First-principles data

Formula & Symmetry & System & experiment & Theory & Remark & Result \\
\hline
Mg$_{2}$Hg$_{2}$S$_{3}$Te & Cmmm, No. 65 & - & - & HSE & - & elastic Debye temperature 260.6 K \\
LuZrRu$_{2}$ & Fm$\bar{3}$m, No. 225 & - & - & WC & - & density of states within about 0.4 eV of the Fermi level 0.507 states/eV per atom \\
Al$_{6}$As$_{5}$Sb & C222, No. 21 & - & - & GGA-PBEsol & doubtful & static permittivity 12 \\
TlScF$_{6}$ & R$\bar{3}$, No. 148 & - & - & r²SCAN+rVV10 & - & volume 14 Å³ per atom \\
YbWO$_{4}$ & Cmmm, No. 65 & - & - & r²SCAN & - & lowest optical phonon at the zone centre (negative if imaginary) -87.79 cm⁻¹ \\
NaRa$_{2}$O$_{6}$Br & Fm$\bar{3}$m, No. 225 & biaxially strained by -1.5% in the (001) plane & - & r²SCAN & - & volume 14 Å³ per atom \\
Sr$_{2}$OI$_{2}$ & Ibam, No. 72 & +2% biaxial (100) strain at constant perpendicular cell length & - & r²SCAN & - & mean distance to the nearest neighbour 2.823 Å; shortest distance from O to its first shell of neighbours 2.396 Å; longest distance from O to its first shell of neighbours 2.396 Å \\
ZnCdGe$_{2}$As$_{4}$ & I$\bar{4}$, No. 82 & - & - & PET-OMat-S (machine-learned potential) & - & volume 25 Å³ per atom \\
NaHSe & R$\bar{3}$m, No. 166 & - & NaHSe (II, R-3m): formation enthalpy -27.8 kcal/mol, or -0.402 eV/atom & HSE & - & energy of formation -0.7 eV per atom \\
Sc$_{2}$PBi & P6$_{3}$/mmc, No. 194 & - & - & MACE-MPA-0 (machine-learned potential) & - & lowest optical phonon at the zone centre (negative if imaginary) 55.07 cm⁻¹ \\
Pd$_{2}$In & Fd$\bar{3}$m, No. 227 & - & - & r²SCAN & - & volume 18 Å³ per atom \\
Pd$_{2}$AuIn$_{4}$ & C2/m, No. 12 & - & - & HISS & - & calculated band gap 0.0 eV \\
Sc$_{4}$S$_{3}$O$_{3}$ & C2, No. 5 & - & - & r²SCAN & - & mean electron mass 0.70 electron masses \\
HfGe & P21/m & - & - & TM & - & density of states within about 0.4 eV of the Fermi level 0.354 states/eV per atom \\
HfRuIrAl & F$\bar{4}$3m, No. 216 & - & - & HSE & - & density 13.66 g/cm³; mean distance to the nearest neighbour 2.700 Å; lattice constant a 6.237 Å; mean distance from the Hf site to its 8 nearest neighbours 2.700 Å \\
Ag$_{5}$Cu & P4/mmm, No. 123 & - & - & PET-OMat-S (machine-learned potential) & - & shear modulus (Hill average) 21.30 GPa; Young's modulus (Hill average) 59.33 GPa; elastic constant C11 127.2 GPa; elastic constant C12 59.89 GPa; elastic constant C13 88.39 GPa; elastic constant C33 100.4 GPa \\
Ga$_{2}$AlAsSb$_{2}$ & I$\bar{4}$m2, No. 119 & [110] axis strained uniaxially by -1% & - & PET-OMat-S (machine-learned potential) & - & volume 22 Å³ per atom \\
SiO$_{2}$ & C222$_{1}$, No. 20 & - & volume 15.08 Å³/atom (diffraction) & optB88-vdW & - & volume 14 Å³ per atom \\
Cd7Se5Te2 & R-3m & - & - & r²SCAN & without LO-TO splitting & top optical phonon 165 cm⁻¹ \\
ScI$_{3}$ & R$\bar{3}$, No. 148 & biaxially strained by -1.5% in the (0001) plane & - & r²SCAN+D3(BJ) & without LO-TO splitting & top optical phonon 262 cm⁻¹ \\
VPt$_{5}$ & Cmmm, No. 65 & - & - & HSE & - & calculated band gap 0.0 eV \\
TaTi$_{2}$W$_{3}$ & P4/mmm, No. 123 & - & - & OFR2 & - & energy of formation 0.0 eV per atom \\
BiSbV$_{2}$O$_{8}$ & P2, No. 3 & - & - & AK13 & - & mean electronic relative permittivity 4.148; long-wavelength refractive index (mean over directions) 2.037 \\
zinc-blende CdS & F-43m & +4.5% shear strain between [001] and [110] & - & GGA-PBEsol & - & energy relative to the unstrained cell 4.105 meV/atom; shear stress 1.185 GPa \\
Ga$_{3}$AlNAs$_{3}$ & Pmm2, No. 25 & - & - & GGA-PBEsol & - & lowest optical phonon at the zone centre (negative if imaginary) 60.74 cm⁻¹ \\
In$_{5}$AlGa$_{2}$N$_{8}$ & Cm, No. 8 & - & - & HISS & - & calculated band gap 2.1 eV \\
Be3PbSSe2Te & Cm & - & - & PBEsol+D3(BJ) & - & energy of formation -0.4 eV per atom \\
GaGeO$_{3}$ & P$\bar{3}$1m, No. 162 & - & - & HSE06+BSE & - & refractive index at 589 nm with excitons 1.978 \\
BaSiN2 & I-42d & - & BaSiN2 (Cmce): volume 15.09 Å³/atom (150 K, diffraction) & PET-MAD-S 1.6 (machine-learned potential) & - & volume 14 Å³ per atom \\
Na$_{2}$TlBiIBr$_{5}$ & P1, No. 1 & - & - & vdW-DF-C09 & - & calculated band gap 2.6 eV \\
TaWInC & P$\bar{6}$m2, No. 187 & - & - & GGA-PBEsol & - & resistivity at 300 K 29 μΩ cm \\
MgCd$_{3}$Hg$_{2}$Te$_{6}$ & P3m1, No. 156 & - & - & MACE-MPA-0 (machine-learned potential) & - & lowest optical phonon at the zone centre (negative if imaginary) 16.66 cm⁻¹ \\